First-principles data

Task: estimate the r2SCAN+rVV10 result for Cd4HgS4Te (100) (space group Imm2, no. 44) (4.2 Å film).
Answer: calculated smallest direct gap 1.566 eV

When bulk Sr2V2O7 (P-1) is measured, the band gap is 2.97 eV (powder, UV-visible absorption edge).
Q: What does HSE06 hybrid DFT give for Sr2V2O7 (110) (space group C2/m, no. 12) (17.6 Å film)?
A: The calculated smallest direct gap is 4.974 eV.

Q: What does HISS give for Ag2GaBS4 (100) (space group I-4, no. 82) (8.2 Å film)?
A: The calculated smallest direct gap is 3.155 eV.

Q: What does N12-SX give for MgAl2GeN4 (100) (space group I-42m, no. 121) (11.3 Å film)?
A: The calculated smallest direct gap is 1.007 eV.

Q: What does r2SCAN meta-GGA give for a (11-20) film of Rb3HCl2 (about 9 Å thick ({110} on the underlying cubic axes), with Cs for the outermost Rb)?
A: The calculated smallest direct gap is 3.338 eV.

Task: estimate the HSE06 hybrid DFT result for HgZn2SSe2 (010) (space group Imm2, no. 44) (6.1 Å film).
Answer: calculated smallest direct gap 2.055 eV

Task: estimate the DFT-LDA result for a nanosheet of BiSb3Se4Te2 (space group Cm, no. 8) (2 layers).
Answer: calculated smallest direct gap 0.657 eV

Q: What does HISS+SOC give for a (110) thin film of Cs2RbScF6 (about 13 Å thick (on the ordered crystal's own axes), with Br for the outermost F)?
A: The calculated smallest direct gap is 3.673 eV.

Q: What does DFT-LDA give for TaWO4 (100) (space group Pmn2_1, no. 31) (5.5 Å film)?
A: The calculated smallest direct gap is 0.461 eV.

Task: estimate the HISS result for BaCuBi (11-20) (space group P-6m2, no. 187) (4.6 Å film).
Answer: calculated smallest direct gap 1.026 eV

Task: estimate the PBEsol+D3(BJ) result for the (010) surface of BaZnO2 (space group Pna21) (3.7 Å film).
Answer: calculated smallest direct gap 2.721 eV

Task: estimate the HSE06 hybrid DFT result for Mg2Cd3S3Se2 (space group R3m).
Answer: calculated smallest direct gap 1.912 eV

Task: estimate the HSE12 result for CsC2N5 (space group C2/c).
Answer: calculated smallest direct gap 5.982 eV

Q: What does HISS+SOC give for La3AuS6 (space group P-1, no. 2)?
A: The calculated smallest direct gap is 2.259 eV.

Q: What does HSE12 give for CsRbPdSe2 (010) (space group Imm2, no. 44) (19.0 Å film)?
A: The calculated smallest direct gap is 1.934 eV.

Q: What does mTASK give for a nanosheet of Sb4S2SeTe3 (space group Cm, no. 8) (2 layers)?
A: The calculated smallest direct gap is 0.525 eV.